Task: estimate the mBEEF result for GeSi5C2 (space group #25) (+3.6% strain applied along the [100] axis).
Answer: volume 15.0 Å³/atom

Q: What does optB86b-vdW give for W6AlGa2C3 (space group Cm) (remark: doubtful: it includes the strain energy of another functional's geometry)?
A: The energy of mixing from W2GaC and W2AlC in the R3m structure is 2.732 meV/atom.

Task: estimate the HSE06 result for NaGaS2 (space group I4/mcm).
Answer: bulk modulus 33 GPa

Task: estimate the PET-OMAD-S (machine-learned potential) result for Ca2GeAl (space group #63).
Answer: volume 23.2 Å³/atom

Task: estimate the rev-vdW-DF2 result for Pb4CGe3 (space group #115).
Answer: volume 30.1 Å³/atom

Q: What does r2SCAN give for Ca2Si3 (space group Immm)?
A: The volume is 20.9 Å³/atom.

Q: What does PBEsol give for TaCoPtZn (space group I-4m2)?
A: The volume is 13.8 Å³/atom.

Task: estimate the PET-OMAD-S (machine-learned potential) result for Na2CdTe2 (space group P3m1).
Answer: elastic constant C44 10.07 GPa, Poisson's ratio (Hill average) 0.299, longitudinal speed of sound in a polycrystal 2.849 km/s, transverse speed of sound in a polycrystal 1.526 km/s and elastic Debye temperature 163.3 K

Task: estimate the rVV10 result for ZrMoSe3Te (space group #156).
Answer: elastic constant C33 50.61 GPa, elastic constant C44 6.84 GPa and Poisson's ratio (Hill average) 0.317

Task: estimate the LDA result for rock-salt zinc monoxide (space group #225) (+1% strain applied along the [001] axis) (remark: without LO-TO splitting).
Answer: highest zone-center phonon 258 cm-1
In experiments on ZnO (P63mc), the highest zone-centre phonon is 552 cm⁻¹ (the silent B1 mode, at 10 K, by inelastic neutron scattering, on a single crystal).

Q: What does PBEsol give for CsHSe (space group #40)?
A: The transverse speed of sound in a polycrystal is 1.144 km/s and the elastic Debye temperature is 120.6 K.

Q: What does PBEsol give for PdIn2 (space group #129) (remark: without LO-TO splitting)?
A: The highest zone-center phonon is 171 cm-1.

Q: What does PBEsol give for CsRb2WO3F3 (space group #146)?
A: The electron effective mass is 2.78 m_e.

Q: What does rev-vdW-DF2 give for AuSn2 (space group #58) (remark: doubtful: it includes the strain energy of another functional's geometry)?
A: The formation energy is -0.07 eV/atom.
Experiment gives AuSn2 (Pbca) a formation enthalpy of -42.61 kJ/mol (solution calorimetry).

Task: estimate the LDA result for HfRu2TiO8 (space group #65).
Answer: volume 10.7 Å³/atom

Task: estimate the HSE06 result for TiTaW2 (space group #216).
Answer: density of states within about 0.2 eV of the Fermi level 0.914 states/eV per atom and mean Fermi velocity 6.159 10⁵ m/s

Q: What does MS-B86bl give for MoCu2 (space group P4/mmm)?
A: The calculated band gap is 0.00 eV.

Task: estimate the PBEsol result for CrB-type NbB (space group Cmcm).
Answer: volume 11.2 Å³/atom
In the lab, it shows a volume of 11.39 Å³/atom (diffraction).

Q: What does r2SCAN give for BaMgAg2 (space group #166)?
A: The formation energy is -0.24 eV/atom.

Task: estimate the PBEsol result for AgZn2GaSe4 (space group #121) (+2.4% strain applied along the [110] axis) (remark: without LO-TO splitting).
Answer: highest zone-center phonon 243 cm-1

Q: What does r2SCAN+D3(BJ) give for Sr4Ti3O10 (space group #139) ((001) in-plane biaxial strain of +1%, no out-of-plane cell relaxation) (remark: without LO-TO splitting)?
A: The highest zone-center phonon is 743 cm-1.

Task: estimate the OFR2 result for HfZrH4 (space group #123).
Answer: calculated band gap 0.00 eV

Q: What does r2SCAN+rVV10 give for chalcostibite copper antimony disulphide (-0.5% strain applied along the [001] axis)?
A: The energy relative to the unstrained cell is 0.098 meV/atom and the uniaxial stress, positive in tension is -0.312 GPa.

Q: What does HSE06 give for Na4HCl2Br (space group #10)?
A: The calculated smallest direct gap is 4.981 eV.

Q: What does HSE06 give for WCu2Ni (space group I4/mmm)?
A: The volume is 12.3 Å³/atom.

Q: What does PBEsol give for ScAlN2 (space group I41/amd) (-0.75% biaxial strain in the (001) plane)?
A: The calculated smallest direct gap is 0.985 eV.

Q: What does HSE06 give for AuNbF6 (space group #225)?
A: The volume is 21.8 Å³/atom.

Q: What does WC give for Mg2AuInSe4 (space group #8)?
A: The volume is 26.9 Å³/atom.

Q: What does HSE06 give for MgAgAl4 (space group C2/m) (+2.4% biaxial strain in the (001) plane, other dimensions held)?
A: The lowest optical phonon at the zone centre (negative if imaginary) is 62.74 cm⁻¹.

Task: estimate the PET-OMat-S (machine-learned potential) result for Al4PAs2Sb (space group #121).
Answer: shear modulus (Hill average) 37.29 GPa, Young's modulus (Hill average) 93.93 GPa, elastic constant C11 99.30 GPa, elastic constant C12 47.12 GPa, elastic constant C13 48.59 GPa and elastic constant C33 98.06 GPa

Task: estimate the LDA result for PtAg (space group #187).
Answer: formation energy -0.03 eV/atom

Q: What does PBEsol+SOC give for Mg2Cd4SeTe5 (space group #156) (remark: doubtful: it includes the strain energy of another functional's geometry)?
A: The formation energy is -0.54 eV/atom.